According to GGA-PBE, P substituting for S (site 3 of 5) in a sheet of HfSn2S5Se (6.67% P) has a theoretical maximum gap around the Fermi energy of 0.625 eV and a theoretical E_gap (HOMO-LUMO) of 0.000 eV.
At the GGA-PBEsol level, the neutral point defect Va_O in alpha-cristobalite-like CO2 (24-atom cell) shows a theoretical maximum gap around the Fermi energy of 3.217 eV and a theoretical E_gap (HOMO-LUMO) of 3.217 eV.
At the HSE level, a neutral O interstitial in ZnIn2Se4 [I-4] (under -1% of biaxial strain in the (001) plane, 35-atom cell) shows a theoretical maximum gap around the Fermi energy of 1.880 eV and a theoretical E_gap (HOMO-LUMO) of 1.880 eV. Experiment gives undoped ZnIn2Se4 (defect chalcopyrite, I-4) a band gap of 1.82 eV (298 K).
According to HSE03, ordered Ge1.5Si1.5N4 [P-6] has a theoretical maximum gap around the Fermi energy of 4.404 eV and a theoretical E_gap (HOMO-LUMO) of 4.404 eV.
According to r²SCAN, the point defect Sn_Al in ordered AlSb0.5As0.5 [P-4m2] (1 in 16) has a theoretical maximum gap around the Fermi energy of 0.726 eV and a theoretical E_gap (HOMO-LUMO) of 0.000 eV.
According to rSCAN, the point defect O_N (site 6 of 6) in Ga5AlN6 [P3m1] (1 in 18) has a theoretical maximum gap around the Fermi energy of 1.950 eV and a theoretical E_gap (HOMO-LUMO) of 0.000 eV.
According to RPBE+D3, the point defect Sn_Al (site 2 of 3) in ordered Al1.5Ga0.5O3 [R3] (1 in 12) has a theoretical maximum gap around the Fermi energy of 3.267 eV and a theoretical E_gap (HOMO-LUMO) of 0.000 eV. Measurements on Al1.5Ga0.5O3 (alloy, R-3c) find a band gap of 7.88 eV (film, XPS energy-loss onset).
At the rVV10 level, the neutral point defect Cd_i in defect chalcopyrite CdIn2Se4 [I-4] (35-atom cell) shows a theoretical maximum gap around the Fermi energy of 0.645 eV and a theoretical E_gap (HOMO-LUMO) of 0.000 eV. Experimentally, undoped CdIn2Se4 (β, I-4) has a band gap of 1.3 eV (indirect, absorption edge).
According to GGA-PBEsol, the point defect Fe_Ga (site 1 of 3) in ordered In0.5Ga0.5P [P3m1] (1 in 9) (remark: doubtful: the moment doesn't fit the electron count, so bands are partly filled on this k-mesh) has a theoretical maximum gap around the Fermi energy of 0.240 eV and a theoretical E_gap (HOMO-LUMO) of 0.000 eV. In experiments on In0.5Ga0.5P (phase not stated), the band gap is 1.83 eV (p-type layer in tandem cell).
According to HSE06@PBE, a sheet of PAsO4 has a theoretical maximum gap around the Fermi energy of 6.182 eV and a theoretical E_gap (HOMO-LUMO) of 6.182 eV.
At the GGA-PBEsol level, AgP2 [P21/c] shows a theoretical maximum gap around the Fermi energy of 0.615 eV and a theoretical E_gap (HOMO-LUMO) of 0.615 eV.
At the HSE06@PBE level, the point defect Ag_Si (site 2 of 2) in ordered Ge0.25Si0.75O2 [C2/m] (1 in 9) shows a theoretical maximum gap around the Fermi energy of 2.913 eV, a theoretical E_gap (HOMO-LUMO) of 1.663 eV, a net spin magnetization integrated over the cell of 1 Bohr magnetons and a max. atomic spin moment ms of 0.371 Bohr magnetons.